{"compound": "AlInN₂", "space_group": "P3m1, #156", "system": "at 6 gigapascals", "expt.": "Al0.5In0.5N (alloy, wurtzite, P63mc): optical gap 2.56 eV (film, sputtered on sapphire, degenerate n-type 10^20-10^21 cm-3, Burstein-Moss shifted)", "method": "GLLB-SC", "computed band gap Eg [eV]": 2.16}
{"compound": "TiRhCo2", "space_group": "P4/mmm", "method": "GGA-PBEsol", "computed band gap Eg [eV]": 0.00}
{"compound": "CuHfInRh", "space_group": "F4̄3m, #216", "method": "HSE06", "computed band gap Eg [eV]": 0.00}
{"compound": "AsPdSb", "space_group": "Pmn2₁, #31", "system": "(001)-plane biaxial strain: +1.6%", "method": "HSE06", "computed band gap Eg [eV]": 0.00}
{"compound": "C₂O₆RbSc", "space_group": "R3̄, #148", "method": "mBEEF", "computed band gap Eg [eV]": 4.03}
{"compound": "CdMg₂S₂Se", "space_group": "R3m, #160", "system": "at 2 gigapascals", "method": "GW (G₀W₀@r2SCAN)", "computed band gap Eg [eV]": 3.09}
{"compound": "CdS₄Zn₃", "space_group": "Pm3̄m, #221", "expt.": "Cd0.25Zn0.75S (alloy, P63mc): band gap 3.2 eV (film, optical absorption)", "method": "HSE06", "remark": "doubtful", "computed band gap Eg [eV]": 0.42}
{"compound": "Zr3Pt", "space_group": "Pm-3n", "method": "GGA-PBEsol", "computed band gap Eg [eV]": 0.00}
{"compound": "C₄NbSi₂Ta", "space_group": "P3m1, #156", "system": "(101̄0)-plane biaxial strain: -4.5%", "method": "HSE12s", "computed band gap Eg [eV]": 0.00}
{"compound": "Ca2PtPd", "space_group": "Fm-3m", "method": "HSE06", "computed band gap Eg [eV]": 0.00}
{"compound": "L10 FePt", "space_group": "P4/mmm", "system": "+3% uniaxial strain along [100]", "method": "HSE06", "computed band gap Eg [eV]": 0.00}
{"compound": "Au₂C₄KRb", "space_group": "P4̄m2, #115", "method": "GW (G₀W₀@r2SCAN)", "computed band gap Eg [eV]": 3.56}